formula & symmetry & case & observed & functional & remark & result \\
\hline
cubic Al$_4$Sb$_3$P & P$\bar{4}$3m & neutral vacancy on the aluminum sublattice, calculated in a cell of 32 atoms & - & PBEsol & - & mean outward shift of the defect site's first shell of neighbours -0.254 Å; largest shift of a host atom 0.333 Å \\
cubic InMgCl$_3$ & Pm$\bar{3}$m & bromine atom occupying a chlorine lattice site, 1 out of 24 & - & LDA & doubtful: it includes the strain energy of another functional's geometry & substitution energy 0.43 eV \\
MgZn5Te6 & P3m1 & Ga substituting for Zn (site 2 of 5), 1 in 15 & - & HSE06 & - & computed gap between filled and empty levels 0.000 eV \\
orthorhombic GaNi$_3$Y$_4$ & Pmm2 & - & - & PET-OMat-S (machine-learned potential) & - & elastic Debye temperature 212.3 K \\
rhombohedral zinc silicate & R$\bar{3}$ & - & band gap = 5.4 eV (willemite) & r2SCAN+D3(BJ) & - & computed widest gap near the Fermi level 3.530 eV; computed gap between filled and empty levels 3.530 eV \\
rhombohedral NbTa$_3$VC$_5$ & R3m & neutral vanadium antisite on the niobium site, 40 atoms per supercell, pure elements as reference & - & N12 & doubtful: it includes the strain energy of another functional's geometry & formation energy 0.90 eV \\
monoclinic CoFe$_5$Mn$_2$Hf$_4$ & C2/m & - & - & PBEsol+DMFT & - & largest lasting moment of a d shell in the paramagnet 1.100 μB; largest instantaneous moment of a d shell 2.288 μB; mass enhancement of the quasiparticles 1.863 \\
tetragonal ReRb$_2$FCl$_5$ & I4mm & - & - & r2SCAN+D3(BJ) & - & largest spin moment on one atom 1.610 μB \\
chalcopyrite silver gallium sulfide(110) & - & 12.0 Å thick film & - & r2SCAN & - & ionization energy 6.18 eV \\
monoclinic In$_5$Cu$_3$Ni$_2$ & Cm & - & - & LDA & doubtful: it includes the strain energy of another functional's geometry & formation energy -0.09 eV per atom \\
orthorhombic Al$_2$CuPd$_2$Y$_3$Mg & Amm2 & - & - & r2SCAN+rVV10 & - & density of states within about 0.2 eV of the Fermi level 0.577 states/eV per atom \\
monoclinic Zn$_6$BeS$_4$Te$_3$ & Cm & - & - & HSE06 & - & computed widest gap near the Fermi level 2.002 eV; computed gap between filled and empty levels 2.002 eV \\
Fe2Pd3Ni & - & (100) film, about 12 Å thick ({112} on the underlying tetragonal axes) & - & BLYP & - & computed band gap 0.00 eV \\
orthorhombic In$_2$ZnSe$_2$S$_2$ & Cmm2 & - & - & BLYP & doubtful: it includes the strain energy of another functional's geometry & formation energy -0.60 eV per atom \\
Na4TlI5 & Immm & (001) surface, 11.5 Å film & - & r2SCAN & - & ionization energy 5.25 eV \\
HgZnTe2 & P2 & Ag substituting for Hg (site 1 of 2), 1 in 6 & - & r2SCAN & - & computed widest gap near the Fermi level 0.621 eV; computed gap between filled and empty levels 0.000 eV \\
tetragonal Nb$_2$Sr$_3$O$_7$ & I4/mmm & neutral interstitial niobium, 24 atoms per supercell, pure elements as reference & - & HSE06 & doubtful: it includes the strain energy of another functional's geometry & formation energy 9.67 eV \\
hexagonal Al$_3$PtHf$_3$Ge$_2$(10$\bar{1}$0) & P$\bar{6}$2m & 17.6 Å thick film & - & r2SCAN & - & mean distance to the nearest neighbour 2.629 Å; distance between the film's outermost nuclei 16.04 Å; shortest distance between two atoms 2.510 Å \\
ZrPd2Cu & Pmmn & - & - & MACE-MPA-0 (machine-learned potential) & - & bulk modulus 153 GPa \\
tetragonal Ni$_{14}$MnV & P4/mmm & neutral vanadium antisite on the nickel site (site 5 of 5), calculated in a cell of 32 atoms & - & r2SCAN+rVV10 & doubtful & density of states within about 0.4 eV of the Fermi level 1.015 states/eV per atom; spin polarisation near the Fermi level -45.02 %; net spin moment of the cell 18.23 μB; largest spin moment on one atom 3.620 μB \\
triclinic NbSeO$_5$ & P1 & scandium atom occupying a niobium lattice site (6-fold site), 1 out of 4 & - & PET-OMAD-S (machine-learned potential) & - & substitution energy 0.37 eV \\
trigonal Ga$_2$Ir$_2$ScMg & P$\bar{3}$m1 & - & - & PBEsol & - & lowest optical phonon at the zone centre (negative if imaginary) 76.90 cm⁻¹ \\
Re2SSeTe2 & - & Po atom occupying a S lattice site in a sheet, 1 of 6 replaced & - & r2SCAN & - & substitution energy 1.49 eV \\
tetragonal Cu$_8$V & I4/mmm & - & - & HSE03 & not the ground state & magnetic moment 0.33 μB per atom \\
rhombohedral Al$_4$GaP$_2$As$_3$(11$\bar{2}$0) & R3m & 7.9 Å thick film & - & PBEsol & - & electron affinity 4.36 eV \\
monoclinic MoWS$_3$Te & Pm & two-dimensional (2D) nanosheet, 2 layers thick & - & LDA & - & electron affinity 4.84 eV \\
rhombohedral AgAuPt$_2$Sc$_4$(11$\bar{2}$0) & R$\bar{3}$m & 7.0 Å thick film & - & r2SCAN & - & surface energy 1.22 J/m² \\
cubic CuCoTi$_2$(110) & Fm$\bar{3}$m & 8.4 Å thick film & - & r2SCAN & - & mean distance to the nearest neighbour 2.402 Å; distance between the film's outermost nuclei 6.663 Å; shortest distance between two atoms 2.349 Å \\
Bi2STeI2 & Pm & sheet, 3 layers & - & rVV10 & doubtful & ionization energy 6.28 eV \\
AlB2-type chromium diboride & P6/mmm & - & ordered moment = 0.5 μB (hexagonal C32 (AlB2-type), single crystal, for Cr, neutron scattering) & HSE06 & - & density of states within about 0.4 eV of the Fermi level 0.175 states/eV per atom; spin polarisation near the Fermi level 14.36 %; largest spin moment on one atom 2.470 μB \\
α-yttrium dicarbide(001) & - & 12.3 Å thick film & - & PBEsol & - & work function 4.43 eV \\
monoclinic AlInSeS & Cm & - & - & SevenNet-0 (machine-learned potential) & doubtful: the cell and its end members may not have kept one structure & energy of mixing from InAlS2 and InAlSe2 in the C2/m structure -1.995 meV/atom \\